hcp Mg (space group P6$_3$/mmc, No. 194); PBE; volume: 23 Å³/atom; vs measured: volume 23.79 Å³/atom (diffraction)
In2O3 (space group C2/m); PBEsol; energy of formation: -1.6 eV/atom; vs measured: In2O3 (Ia-3): formation enthalpy -1.93 eV/atom (298 K)
SiO$_2$ (space group Pna2$_1$, No. 33); PBEsol; calculated band gap: 5.7 eV; vs measured: SiO2 (amorphous, fused silica): band gap 8.9 eV
La$_2$O$_3$ (space group P6/mmm, No. 191), started as P-62m; PBE+D3(BJ); volume: 23 Å³/atom; vs measured: La2O3 (Ia-3): volume 18.62 Å³/atom (diffraction)
Li2MnF4 (space group Cmmm); PBEsol (remark: doubtful); mean electron mass: 3.94 m_e
HfV3O8 (space group P-4m2); PW91; volume: 12 Å³/atom
Co (space group Fm$\bar{3}$m, No. 225); RPBE; net moment: 1.7 μB/atom; vs measured: saturation moment per atom 1.75 μB (fcc)
Hf$_4$AuAgAl$_6$ (space group C2/m, No. 12), -1% biaxial strain in the (001) plane; PBEsol; energy relative to the unstrained cell: 3.257 meV/atom; mean in-plane stress, positive in tension: -3.006 GPa
ordered WSe$_{0.25}$Te$_{1.75}$ (space group Pm, No. 6); rVV10; energy of formation: 0.0 eV/atom
Cr$_2$AlAs (space group P2$_1$, No. 4), -1.5% biaxial strain in the (100) plane; PET-OMat-S (machine-learned potential); energy relative to the unstrained cell: 3.943 meV/atom; mean in-plane stress, positive in tension: -3.188 GPa
Zr$_3$Nb$_3$C$_4$ (space group P3m1, No. 156); MACE-MPA-0 (machine-learned potential); energy of formation: -0.5 eV/atom
ordered In$_{0.75}$Ga$_{0.25}$Se$_{0.75}$S$_{0.25}$, nanosheet, -1.2% biaxial strain in its plane; HSE06@PBE (remark: doubtful); electron affinity: 3.7 eV
TiSn$_3$S$_6$Se$_2$ (space group Cm, No. 8); PBEsol; energy of formation: -0.6 eV/atom
Y$_3$TaO$_7$ (space group Cmcm, No. 63); HSE06@PBE; calculated band gap: 5.5 eV
Cr$_2$B$_2$C (space group Cmcm, No. 63); PBE; largest spin moment on one atom: 1.070 μB
cubic PbHfO$_3$; PBEsol; calculated band gap: 2.4 eV; vs measured: PbHfO3 (perovskite, Pbam): band gap 3.4 eV (optical measurement)
TaWN$_2$ (space group Pmm2, No. 25), +3% biaxial strain in the (100) plane; PBE; longest distance from W to its first shell of neighbours: 2.240 Å; strain normal to the (100) plane: -1.612 %
In4AlGaAs2Sb4 (space group Cm); PBEsol; shortest distance from Al to its first shell of neighbours: 2.541 Å; longest distance from Al to its first shell of neighbours: 2.663 Å
GeSi$_2$O$_6$ (space group C222, No. 21), +2.25% biaxial strain in the (001) plane; r2SCAN+D3(BJ); calculated smallest direct gap: 5.494 eV
ordered PbTe$_{0.5}$S$_{0.5}$ (space group P4/mmm, No. 123); PBEsol; volume: 30 Å³/atom
HfZrSe4 (space group C2/m), -3% uniaxial strain along [100], other dimensions held; PBE+D3(BJ); mean distance to the nearest neighbour: 2.662 Å; shortest distance from Se to its first shell of neighbours: 2.657 Å; longest distance from Se to its first shell of neighbours: 2.678 Å
InN; PBEsol (remark: doubtful); shear modulus (Hill average): 52.63 GPa; Young's modulus (Hill average): 139.9 GPa; elastic constant C11: 213.0 GPa; elastic constant C12: 109.7 GPa; elastic constant C13: 89.37 GPa; elastic constant C33: 223.3 GPa; vs measured: C12 104 GPa (298 K); InN (P63mc): C11 225 GPa (film, grazing-incidence inelastic x-ray scattering), C13 108 GPa (film, grazing-incidence inelastic x-ray scattering), C33 265 GPa (film, grazing-incidence inelastic x-ray scattering)
Ba$_3$Ga$_3$Si$_2$VO$_{14}$ (space group P321, No. 150); PBEsol; density: 5.030 g/cm³; mean distance to the nearest neighbour: 1.847 Å; lattice constant a: 8.442 Å; lattice constant c: 5.093 Å; mean distance from the V site to its 6 nearest neighbours: 1.879 Å
La$_3$ScO$_6$ (space group P3m1, No. 156); PBE; calculated smallest direct gap: 3.542 eV
AgBi$_2$ (space group I4/mmm, No. 139), on the lattice of AgIn2; revPBE; density of states within about 0.2 eV of the Fermi level: 0.445 states/eV per atom; mean Fermi velocity: 10.84 10⁵ m/s
ThCu$_2$Sn$_2$ (space group P4/nmm, No. 129), +1% biaxial strain in the (001) plane; r²SCAN (remark: doubtful); density of states within about 0.2 eV of the Fermi level: 0.306 states/eV per atom
Ti2MoCo (space group P4/mmm); r²SCAN; calculated band gap: 0.0 eV
FeCoPtRh (space group Pmmm, No. 47); PBEsol; density: 13.34 g/cm³; mean distance to the nearest neighbour: 2.613 Å; lattice constant a: 3.643 Å; lattice constant b: 3.747 Å; lattice constant c: 3.764 Å; mean distance from the Rh site to its 12 nearest neighbours: 2.629 Å
CsSnClIBr (space group P4/mmm, No. 123); r²SCAN; volume: 41 Å³/atom
ordered Ga$_{0.5}$Al$_{0.5}$P (space group R3m, No. 160), -2.4% biaxial strain in the (0001) plane; PBEsol (remark: without LO-TO splitting); top optical phonon: 462 cm-1
HfTaNb$_2$N$_4$ (space group P2/m, No. 10), at 7.5 GPa; r²SCAN; longest distance from Hf to its first shell of neighbours: 2.183 Å; change in volume: -2.257 %
double perovskite MgPb$_2$TeO$_6$ (space group Fm$\bar{3}$m, No. 225), +1% biaxial strain in the (001) plane, other dimensions held; HSE06@PBE; calculated band gap: 3.8 eV